| compound | space group | theory | remark | highest phonon wavenumber at q = 0 (without LO–TO splitting) [1/cm] | lab value |
|---|---|---|---|---|---|
| Sn<sub>3</sub>Sb<sub>2</sub>Se<sub>6</sub> | P-3 | r2SCAN+rVV10 | has imaginary modes; without LO-TO splitting | 211 | - |
| CoC2N4H2 | Pnnm | r2SCAN | without LO-TO splitting | 3455 | - |
| elpasolite Cs2NaBiF6 | Fm-3m | r2SCAN | without LO-TO splitting | 452 | - |
| α-Sr<sub>2</sub>Cu(BO<sub>3</sub>)<sub>2</sub> | - | r2SCAN | without LO-TO splitting | 1320 | - |
| RhF3 | R-3c | r2SCAN | without LO-TO splitting | 565 | - |
| chalcopyrite Ga<sub>0.5</sub>Al<sub>0.5</sub>N | - | r2SCAN | without LO-TO splitting | 725 | - |
| La<sub>4</sub>O<sub>4</sub>Se<sub>3</sub> | Amm2 | r2SCAN | without LO-TO splitting | 471 | - |
| tetragonal BaC<sub>2</sub> | - | r2SCAN | without LO-TO splitting | 1892 | highest zone-centre phonon = 1831 cm⁻¹ (powder, Raman) |
| YBO<sub>3</sub> | Cmcm | r2SCAN | without LO-TO splitting | 1207 | - |
| Cu2 Hg1 Se1 Sn1 Te3 | Cm, monoclinic | r2SCAN+rVV10 | without LO-TO splitting | 209 | - |
| LaGaO3 | Pm-3m | r2SCAN | without LO-TO splitting | 656 | - |
| CuGaF<sub>5</sub> | Immm | r2SCAN | has imaginary modes; without LO-TO splitting | 668 | - |
| AuCu3-type LaPd<sub>3</sub> | - | r2SCAN | without LO-TO splitting | 150 | - |
| MgZn2IrO6 | R3 | r2SCAN | without LO-TO splitting | 731 | - |
| CdO | P6<sub>3</sub>mc | r2SCAN | without LO-TO splitting | 464 | CdO (rocksalt, Fm-3m): highest zone-centre phonon = 262 cm⁻¹ (infrared measurements) |
| Ba<sub>2</sub>PdO<sub>3</sub> | Immm | r2SCAN | has imaginary modes; without LO-TO splitting | 505 | - |
| MnN<sub>4</sub>H<sub>8</sub>Cl<sub>2</sub> | C2/m | r2SCAN+rVV10 | without LO-TO splitting | 3458 | - |
| BiSbTe<sub>2</sub>S | R3m | r2SCAN+rVV10 | without LO-TO splitting | 205 | - |
| BaYFe2O5 | Pmma | r2SCAN+U | has imaginary modes; without LO-TO splitting | 638 | - |
| Ba<sub>2</sub>RhO<sub>4</sub> | I4<sub>1</sub>/acd | r2SCAN | without LO-TO splitting | 609 | - |
| Cr<sub>3</sub>RhS<sub>6</sub> | R-3 | r2SCAN | without LO-TO splitting | 387 | - |
| CaCO3-IIIb | P-1 | r2SCAN | without LO-TO splitting | 1537 | CaCO3 (Pnma): highest zone-centre phonon = 1575 cm⁻¹ (298 K, Raman spectroscopy) |
| TiRhSi | Pnma | r2SCAN | without LO-TO splitting | 417 | - |
| RhS2 | Pa-3 | r2SCAN | without LO-TO splitting | 352 | - |